Calculated properties

[SG4] Y2SSeH2 (P-3m1), (11-20) surface, 3.8 Å film: electron affinity χ = 4.3 eV
[HISS] NiRu4Si5(100) (C2/m), 11.7 Å thin film: DOS within ~0.2 eV of E_F = 0.248 states/eV per atom
[HSE12s] BGa2N3(100) (Imm2), 7.4 Å thin film: calculated direct band gap = 3.216 eV
[GGA-PBEsol] ordered Mg0.5Zn0.5O (Pmmn): bulk elastic modulus = 173 GPa
[GGA-PBEsol] In2Ti9Zn (P4/mmm), neutral antisite Zn on the In sublattice, supercell size: 24 atoms, reference: pure elements: E_form = 0.2 eV
[r²SCAN] GaPtV(110) (I4mm), 7.8 Å thin film: DOS within ~0.2 eV of E_F = 0.797 states/eV per atom
[GGA-PBEsol] AsIn2N(110) (Pmc2_1), 6.7 Å thin film: calculated band gap = 0.8 eV
[r²SCAN+SOC] CuGaHf4(101) (P4/mcc), 4.0 Å thin film: DOS within ~0.2 eV of E_F = 0.949 states/eV per atom
[r²SCAN] Pb7S3Se4 (C2/m), (110) surface, 8.3 Å film: electron affinity χ = 3.6 eV
[HSE] ZnV2O6 (zinc metavanadate) (Amm2), (110) surface plane, 5.6 Å thin film: calculated band gap = 3.5 eV [lab value: bulk ZnV2O6 (C2/m): band gap = 2.09 eV (powder, diffuse reflectance)]
[r²SCAN] Hf4N3Si (P6_3/mmc), neutral C interstitial defect, calculated in a cell of 48 atoms: DOS within ~0.4 eV of E_F = 0.297 states/eV per atom
[HISS] ordered Mg0.5Cd0.25Zn0.25Te(11-20) (R3m), 11.2 Å thin film: calculated band gap = 3.0 eV
[MACE-MPA-0 (machine-learned potential)] AgCu3In (P-1), neutral antisite Cu on the In sublattice, supercell size: 30 atoms, reference: pure elements: E_form = 0.2 eV
[r²SCAN] Mg2Zn5O7 (C2/m), Ag substituting for Zn (site 1 of 3), 1 in 15: a = 9.980 Å, unit-cell edge length b = 2.999 Å, cell length c = 9.179 Å, mean distance between the dopant and its 6 nearest neighbours = 2.274 Å, change in cell volume per atom = 1.515 %
[rev-vdW-DF2] Ni3Sr2(110) (Cmce), 4.5 Å thin film: E_vac − E_F = 2.3 eV
[HISS] Ge2YZn2(001) (Cmcm), 6.0 Å thin film: E_vac − E_F = 4.3 eV
[PET-OMat-S (machine-learned potential)] MnRu6V5(010) (Cmmm), 12.6 Å thin film (remark: not the ground state): specific surface energy = 2.4 J m⁻²
[PBEsol0] zincite (zinc monoxide), O-site Se, on 1 of 24 sublattice sites: calculated maximum gap around the Fermi energy = 2.818 eV, calculated E_LUMO − E_HOMO = 2.818 eV [lab value: undoped ZnO (P63mc): band gap = 3.2 eV (300 K)]
[r²SCAN] RbNiBr3 (rubidium nickel tribromide) (P6_3/mmc), (11-20) surface plane, 14.5 Å thin film (remark: not the ground state): specific surface energy = 0.2 J m⁻²
[PET-OMAD-S (machine-learned potential)] TiNbMo (P3m1): bulk elastic modulus = 162 GPa
[mBEEF] Pd5Se2(001) (C2/c), 13.6 Å thin film: E_vac − E_F = 5.1 eV
[GGA-PBEsol] PdSi4Ti2Zr (Pm), Si-site Ge (next to 2 Pd, 2 Si and 4 Ti), with 6.25% germanium: DOS within ~0.4 eV of E_F = 0.479 states/eV per atom
[r²SCAN] Ta4AlC3 (P63/mmc), Zr substituting for Al, 25% Zr: DOS within ~0.4 eV of E_F = 0.346 states/eV per atom
[r²SCAN] hexagonal trinickel nitride(11-20), 11.4 Å thin film: E_vac − E_F = 4.6 eV